{"formula": "Lu₃Ni₂B₂N₃", "sg": "I4/mmm, #139", "xc": "r2SCAN, from the optical spectrum", "plasma energy of the free electrons [eV]": 3.73}
{"formula": "Ca-In-Sn compound CaIn₂Sn₂", "sg": "Cmmm, #65", "xc": "r2SCAN", "net moment [μB/atom]": 0.0}
{"formula": "aluminum titanium nitride (AlTi₃N₂)", "sg": "P6₃/mmc, #194", "xc": "r2SCAN", "density [g/cm³]": 4.64, "energy above competing phases [meV/atom]": 15, "cohesive energy [eV/atom]": 6.04, "states at Fermi level [per eV per atom]": 0.50}
{"formula": "potassium yttrium iodide (KYI₃)", "sg": "P6₃/m, #176", "xc": "r2SCAN+rVV10", "energy of formation [eV/atom]": -1.5}
{"formula": "Rb2Zn3SiP4", "sg": "C222", "xc": "DD-r2SCANH with spin-orbit coupling", "excess of the least direct gap over the band gap by DD-r2SCANH [eV]": 0.02}
{"formula": "potassium zinc tin arsenide (KZn₄SnAs₂)", "sg": "R3̄m, #166", "xc": "r2SCAN", "density [g/cm³]": 5.17, "energy above competing phases [meV/atom]": 51, "cohesive energy [eV/atom]": 2.23, "states at Fermi level [per eV per atom]": 0.12}
{"formula": "Li2BaZnAs2", "sg": "P21/c", "xc": "HSE06", "theoretical least direct gap [eV]": 1.32}
{"formula": "PdBeSi", "sg": "F-43m", "xc": "r2SCAN, from the optical spectrum", "plasma energy of the free electrons [eV]": 8.89}
{"formula": "Rb₂GeIBr₃", "sg": "Cm, #8", "xc": "r2SCAN+rVV10", "net moment [μB/atom]": 0.0}
{"formula": "CsCl-type MgHg", "xc": "PBEsol", "phonon-limited resistivity at 300 K [μΩ cm]": 6}
{"formula": "lithium aluminum sulfate", "sg": "C2/m, #12", "xc": "r2SCAN", "electronic permittivity": 2.51, "lowest optical vibration [cm⁻¹]": 65, "highest vibration at Γ, with the longitudinal shift [cm⁻¹]": 1351}
{"formula": "Sr-Ga compound SrGa₇", "sg": "P4/mmm, #123", "xc": "r2SCAN", "volume [Å³/atom]": 20}
{"formula": "rubidium thallium silver bromide (Rb₂TlAgBr₆)", "sg": "P2₁/c, #14", "xc": "r2SCAN+rVV10", "net moment [μB/atom]": 0.0}
{"formula": "antifluorite Rb2Te", "sg": "Fm-3m", "xc": "r2SCAN", "energy of formation [eV/atom]": -1.2}
{"formula": "yttrium rhodium hydride (YRh₃H)", "sg": "Pm3̄m, #221", "xc": "r2SCAN", "density [g/cm³]": 9.94, "energy above competing phases [meV/atom]": 40, "cohesive energy [eV/atom]": 5.06, "states at Fermi level [per eV per atom]": 0.67}
{"formula": "calcium zirconium titanium oxide (Ca₃Zr₂TiO₉)", "sg": "P3c1, #158", "xc": "r2SCAN", "energy of formation [eV/atom]": -3.5}
{"formula": "4H-lead diiodide", "sg": "P6₃mc, #186", "xc": "rev-vdW-DF2", "net moment [μB/atom]": 0.0}
{"formula": "CdTaSbO₆", "sg": "P312, #149", "xc": "HSE06", "theoretical least direct gap [eV]": 4.54, "density [g/cm³]": 7.29, "energy above competing phases [meV/atom]": 54}
{"formula": "BaCd2GeSi", "sg": "I4mm", "xc": "r2SCAN", "volume [Å³/atom]": 24}
{"formula": "strontium iodide", "sg": "Fm3̄m, #225", "xc": "r2SCAN", "electronic permittivity": 3.65}
{"formula": "BaB₂S₄", "sg": "P4/nbm, #125", "xc": "r2SCAN", "volume [Å³/atom]": 22, "expt.": "BaB2S4 (Cc): volume 20.99 Å³/atom (diffraction)"}
{"formula": "mercury zinc oxide (HgZn₃O₄)", "sg": "C2, #5", "xc": "r2SCAN+rVV10", "density [g/cm³]": 7.46, "energy above competing phases [meV/atom]": 52, "cohesive energy [eV/atom]": 3.46}
{"formula": "cesium carbide (Cs₄C₂₉)", "sg": "P2/m, #10", "case": "wavelength: 633, thickness: 10", "xc": "PBEsol", "contrast of the reflectance between polarisations at 633 nm [points]": 17, "redness a* less yellowness b*": 25}
{"formula": "Ho2InGe2", "sg": "P4/mbm", "xc": "PBEsol", "mean linear thermal expansion at 300 K in the full quasi-harmonic approximation by PBEsol [10⁻⁶/K]": 16.4, "share of the other modes' expansion at 300 K that stiffening modes cancel, by PBEsol [%]": 0.0}